Computed values

Calculations on A15 V3Pt (under uniaxial strain of -2% in the [111] direction) with r²SCAN yield a density of states within about 0.2 eV of the Fermi energy of 1.351 states/eV per atom, an energy difference ΔE with respect to the unstrained lattice of 4.085 meV per atom and a σ_uniaxial (tensile > 0) of -4.884 GPa. Calculations on AlB2-type molybdenum diboride with WC yield an average volume per atom of 8.7 Å3/atom. Measurements on it find a volume of 8.14 Å³/atom (diffraction). Calculations on As1 B4 P3 in I-42m, #121 with PBEsol (remark: doubtful) yield a total (electronic + ionic) dielectric constant of 9.7. With SevenNet-l3i5 (machine-learned potential), we obtain for Ge3 Si4 Sn1 in Pmm2, #25 (biaxially strained by +4.5% in the (010) plane) (remark: without LO-TO splitting) a highest optical phonon frequency at Γ of 329 1/cm. With mBEEF, we obtain for PtS2 (platinum disulphide) in Pnnm, #58 (at the lattice parameters of NiS2) a density of states within about 0.2 eV of the Fermi energy of 0.586 states/eV per atom. With HSE06, we obtain for F1 H5 Rb2 Sn1 in I4mm, #107 (under uniaxial strain of +1.5% in the [100] direction) a calculated minimum vertical band gap of 3.227 eV, a median photon energy of the optical transitions of 8.934 eV, an energy difference ΔE with respect to the unstrained lattice of 0.176 meV per atom and a σ_uniaxial (tensile > 0) of 0.263 GPa. Calculations on Al1 As2 Ga3 N2 in R3m, #160 with PBEsol yield a formation enthalpy of -0.19 eV per atom. Calculations on Ca1 Cs1 Fe1 H6 Rb1 in P3m1, #156 with HSE06 yield a mass per unit volume of 2.847 g/cm3, an avg. NN distance rNN of 1.971 Å, an a-axis length of 6.287 Å, a lattice constant c of 5.458 Å and an average Ca-site bond length (6 nearest neighbors) of 2.239 Å.